DFT results

tetragonal LiScO2 in I4_1/amd
functional: r2SCAN
a-axis lattice constant: 4.192 Å
unit-cell edge length c: 9.275 Å
crystal density: 3.420 g cm⁻³
mean nearest-neighbour distance: 2.104 Å
experiment: a = 4.179, c = 9.361 Å (powder, synchrotron X-ray diffraction)

LiNO3 in R-3c, +0.8% biaxial strain in the (0001) plane
functional: PBEsol
a-axis lattice constant: 4.726 Å
unit-cell edge length c: 14.84 Å
crystal density: 2.394 g cm⁻³
mean nearest-neighbour distance: 1.438 Å
smallest first-neighbour distance of oxygen: 1.261 Å
first-shell O bond distance (max.): 1.261 Å
experiment: unstrained LiNO3 (R-3c): density = 2310 kg/m³ (solid near melting temperature); unstrained LiNO3 (calcite type (NaNO3 structure), hexagonal cell, R-3c): a = 4.692, c = 15.206 Å (293 K)

tetragonal NbRuRhAl in P4mm
functional: r2SCAN
a-axis lattice constant: 3.007 Å
unit-cell edge length c: 6.432 Å
crystal density: 9.246 g cm⁻³
mean nearest-neighbour distance: 2.613 Å

GaAl2P2As in I-4m2
functional: PBEsol
a-axis lattice constant: 3.912 Å
unit-cell edge length c: 16.58 Å
crystal density: 3.410 g cm⁻³
mean nearest-neighbour distance: 2.385 Å